Computed values

Calculations on Mg2 Sc1 Y3 [P4/mmm] with HSE06 (remark: doubtful: it includes the strain energy of another functional's geometry) yield an E<sub>f</sub> of -0.1 eV atom⁻¹.
Calculations on Ca2 Cu2 Sn1 [C2/c] with r2SCAN+rVV10 yield an E<sub>f</sub> of -0.4 eV atom⁻¹.
With HSE06, we obtain for Co1 Ni2 Pt1 [I4/mmm] (remark: doubtful: it includes the strain energy of another functional's geometry) an E<sub>f</sub> of -0.2 eV atom⁻¹.
Calculations on Ga2Al3P4As [Imm2] with rSCAN (remark: doubtful: it includes the strain energy of another functional's geometry) yield an E<sub>f</sub> of -0.6 eV atom⁻¹.
With vdW-DF3-opt1, we obtain for Ca5 Mg4 Sr1 [P4/mmm] (remark: doubtful: it includes the strain energy of another functional's geometry) an E<sub>f</sub> of -0.1 eV atom⁻¹.
Calculations on Ag2 O6 P1 V1 [C2/m] with r2SCAN (remark: doubtful: it includes the strain energy of another functional's geometry) yield an E<sub>f</sub> of -1.8 eV atom⁻¹.
With PBEsol, we obtain for Co8 Ir4 Ni1 Pt1 [C2] (remark: doubtful: it relaxed to a cell whose proportions differ from the given one's by over 8%) an E<sub>f</sub> of 0.0 eV atom⁻¹.
Calculations on Br4 Cl2 H2 K1 Rb7 [Cm] with LDA (remark: doubtful: it includes the strain energy of another functional's geometry) yield an E<sub>f</sub> of -1.7 eV atom⁻¹.
With PET-OMat-S (machine-learned potential), we obtain for As1 Ga8 N1 P4 Sb2 [Cm] an E<sub>f</sub> of -0.2 eV atom⁻¹.
Calculations on In7 Te10 [R32] with PBEsol yield an E<sub>f</sub> of -0.3 eV atom⁻¹.
Calculations on Nb1 Ru6 Ta3 [Amm2] with MACE-MPA-0 (machine-learned potential) yield an E<sub>f</sub> of -0.2 eV atom⁻¹.
With r2SCAN, we obtain for Cd3 Se4 Te4 Zn5 [R3m] an E<sub>f</sub> of -0.6 eV atom⁻¹.
With r2SCAN+SOC, we obtain for Au1 Ge1 Zn1 [F-43m] (remark: doubtful: it includes the strain energy of another functional's geometry) an E<sub>f</sub> of -0.1 eV atom⁻¹.
With MACE-MPA-0 (machine-learned potential), we obtain for Cl2 Hg1 O2 Pb1 Sn1 [Cm] an E<sub>f</sub> of -1.1 eV atom⁻¹.
Calculations on Fe4Pt4Ni [I4/mmm] with LDA (remark: doubtful: it includes the strain energy of another functional's geometry) yield an E<sub>f</sub> of -0.1 eV atom⁻¹.
With HSE06, we obtain for Ca3 O12 Sr1 Zr4 [P-42m] an E<sub>f</sub> of -3.4 eV atom⁻¹.
With SevenNet-l3i5 (machine-learned potential), we obtain for Cr1 Mo4 V8 [C2/m] an E<sub>f</sub> of -0.1 eV atom⁻¹.
Calculations on Hf3 O4 Ti1 Zr4 [P3m1] with PBEsol yield an E<sub>f</sub> of -1.8 eV atom⁻¹.
Calculations on Al1 Ga1 Se3 [R3c] with r2SCAN (remark: doubtful: it includes the strain energy of another functional's geometry) yield an E<sub>f</sub> of -0.7 eV atom⁻¹.
Calculations on Ag4SiGeTe6 [Cm] with SevenNet-0 (machine-learned potential) yield an E<sub>f</sub> of -0.1 eV atom⁻¹.
With PBEsol, we obtain for F3 Ir1 [R-3c] an E<sub>f</sub> of -1.2 eV atom⁻¹. Experiment gives F3 Ir1 (R-3c) a formation enthalpy of -1013 kJ/mol for Ir2F6 (0 K).
With LDA, we obtain for Ge1 Ru2 Si1 Y1 [I4mm] (remark: doubtful: it includes the strain energy of another functional's geometry) an E<sub>f</sub> of -0.8 eV atom⁻¹.
With HSE06, we obtain for Co1 O3 Te1 [Pnma] (remark: not the ground state) an E<sub>f</sub> of -1.2 eV atom⁻¹.
Calculations on Co3NiPt4Se16 [P1] with PET-OMat-S (machine-learned potential) (remark: doubtful: it includes the strain energy of another functional's geometry) yield an E<sub>f</sub> of -0.3 eV atom⁻¹.
Calculations on Rh1 Sn1 Y2 [P2<sub>1</sub>/m] with optB88-vdW (remark: doubtful: it includes the strain energy of another functional's geometry) yield an E<sub>f</sub> of -0.8 eV atom⁻¹.
Calculations on YLu7N4Bi4 [I-42m] with r2SCAN yield an E<sub>f</sub> of -1.5 eV atom⁻¹.
Calculations on Cu2 Se4 Si1 Zn1 [P1] with HSE06 yield an E<sub>f</sub> of -0.5 eV atom⁻¹.
With HSE06, we obtain for CaMg4Pd2 [P42/mnm] (remark: doubtful: it includes the strain energy of another functional's geometry) an E<sub>f</sub> of -0.5 eV atom⁻¹.
Calculations on Pb1 Sn2 Te3 [Immm] with SCAN+rVV10 (remark: doubtful: it includes the strain energy of another functional's geometry) yield an E<sub>f</sub> of -0.3 eV atom⁻¹.
With MACE-MPA-0 (machine-learned potential), we obtain for Fe1 Mn1 Ni7 Pt2 [Cm] an E<sub>f</sub> of -0.1 eV atom⁻¹.
With PBEsol, we obtain for BaCu2Sb2Se6 [P-1] an E<sub>f</sub> of -0.5 eV atom⁻¹.
Calculations on Ba2In2O5 [P4/mmm] with PBEsol yield an E<sub>f</sub> of -2.1 eV atom⁻¹.